DFT results

Na2MnSnSe4 (I-4, No. 82), neutral Sn vacancy defect, cell size N_atoms = 32 by r2SCAN+rVV10 => theoretical max. energy gap near E_F 0.947 eV, theoretical occupied-unoccupied gap 0.201 eV
Cd5ZnS5Te (Cm, No. 8), P dopant on a S site (site 3 of 5), substitution level 1/15 by LDA => theoretical max. energy gap near E_F 0.540 eV, theoretical occupied-unoccupied gap 0.000 eV
InGa2AlSb4 (P-4m2, No. 115), neutral Al antisite on the Sb site (next to 2 Ga and 2 In), cell size N_atoms = 32 by HSE06 => theoretical max. energy gap near E_F 0.292 eV, theoretical occupied-unoccupied gap 0.000 eV
CaHfSiO5 (C2/c, No. 15), Lu dopant on a Ca site, Lu doping level: 16.7% by HSE06 => theoretical max. energy gap near E_F 6.468 eV, theoretical occupied-unoccupied gap 0.000 eV
BeCd3Te4 (P-43m), Zn substituting for Cd, 1 in 12 by HSE06 => theoretical max. energy gap near E_F 2.045 eV, theoretical occupied-unoccupied gap 2.045 eV
perovskite calcium titanate (Pnma, No. 62) by LDA => theoretical max. energy gap near E_F 2.365 eV, theoretical occupied-unoccupied gap 2.365 eV [experiment: band gap = 3.4 eV (ceramic, approximate)]
Y2Sc3InN6 (C2) by HSE06 => theoretical max. energy gap near E_F 1.768 eV, theoretical occupied-unoccupied gap 1.768 eV
BeSiP2 (I-42d), S substituting for P, 1 in 32 by AM05 => theoretical max. energy gap near E_F 0.969 eV, theoretical occupied-unoccupied gap 0.000 eV
MgCd7S4Se4 (P1, No. 1) by HSE06 => theoretical max. energy gap near E_F 2.024 eV, theoretical occupied-unoccupied gap 2.024 eV
Hf2ZrTiS8 (P1, No. 1) by BEEF-vdW => theoretical max. energy gap near E_F 0.542 eV, theoretical occupied-unoccupied gap 0.542 eV
TiSn3S8 (P-3m1, No. 164), Br dopant on a S site (site 3 of 4), substitution level 1/24 by DSH => theoretical max. energy gap near E_F 1.187 eV, theoretical occupied-unoccupied gap 0.000 eV
MgCd2STe2 (Cm, No. 8), vanadium dopant on a Cd site (site 3 of 4), substitution level 1/12 by HSE06+SOC => theoretical max. energy gap near E_F 1.222 eV, theoretical occupied-unoccupied gap 1.222 eV, total magnetic moment per cell 3.001 μ_B, largest local spin magnetic moment μ_spin 2.629 μ_B, maximum absolute m_orb over all atomic sites 0.015 μ_B
chalcopyrite magnesium silicon arsenide by LAK => theoretical max. energy gap near E_F 1.812 eV, theoretical occupied-unoccupied gap 1.812 eV [experiment: band gap = 1.83 eV]
Rb4K2Fe2O5 (Cm), neutral O vacancy (site 2 of 3), 26-atom cell by r2SCANh => theoretical max. energy gap near E_F 1.228 eV, theoretical occupied-unoccupied gap 0.637 eV, total magnetic moment per cell 2 μ_B, largest local spin magnetic moment μ_spin 3.356 μ_B
tungsten sulfoselenide (P-6m2, No. 187), Sb dopant on a S site, substitution level 1/8 by r2SCAN+rVV10 => theoretical max. energy gap near E_F 0.936 eV, theoretical occupied-unoccupied gap 0.000 eV [experiment: WSeS (P3m1): optical gap = 1.9 eV (film, 1 layer, 0 K, photoluminescence)]
aluminum sulfide (R-3, No. 148), Ge dopant on an Al site (site 2 of 3), substitution level 1/16 by DD-r2SCANH => theoretical max. energy gap near E_F 1.208 eV, total magnetic moment per cell 1 μ_B, largest local spin magnetic moment μ_spin 0.230 μ_B [experiment: undoped Al2S3 (wurtzite): band gap = 4.1 eV (298 K)]
RuAl2 (Fddd, No. 70) by HISS (remark: doubtful: the step to a band edge, which was taken from another method's bands, may not hold here) => theoretical max. energy gap near E_F 0.757 eV, theoretical occupied-unoccupied gap 0.757 eV [experiment: band gap = 0.3 eV (polycrystal, 95% dense, Arrhenius fit of resistivity above 500 K)]
wurtz-stannite Cu2CdSiS4 by r2SCAN+D3(BJ)-ATM => theoretical max. energy gap near E_F 1.434 eV, theoretical occupied-unoccupied gap 1.434 eV [experiment: band gap = 2.45 eV (orthorhombic)]
Hg6SSe2Te3 (P1, No. 1), neutral Te vacancy defect (site 1 of 3), cell size N_atoms = 36 by TPSSh => theoretical max. energy gap near E_F 0.577 eV, theoretical occupied-unoccupied gap 0.577 eV
CdZn2SeTe2 (Cm), P substituting for Te (next to 2 Cd and 2 Zn), 1 in 12 by SG4 => theoretical max. energy gap near E_F 0.666 eV, theoretical occupied-unoccupied gap 0.000 eV
β-zinc tetraborate by r2SCAN => theoretical max. energy gap near E_F 6.316 eV, theoretical occupied-unoccupied gap 6.316 eV
β-CuCNS (P63mc, No. 186), Rh dopant on a Cu site, Rh doping level: 5.56% by GW (G₀W₀@r2SCAN) (remark: doubtful) => theoretical max. energy gap near E_F 1.570 eV [experiment: undoped CuCNS (P63mc): band gap = 3.6 eV]
K4OBr2 (I4/mmm, No. 139) by evGW@r2SCAN => theoretical max. energy gap near E_F 3.381 eV, theoretical occupied-unoccupied gap 3.381 eV
Mg3CdO4 (Pmn21, No. 31) by r2SCAN-L => theoretical max. energy gap near E_F 2.492 eV, theoretical occupied-unoccupied gap 2.492 eV